Co(C4H6N8)(N3)2 (P-1): theory against experiment

Volume. Measurements give 10.53 Å³/atom (293 K, diffraction). Calculations give 9.93 Å³/atom with r2SCAN+rVV10.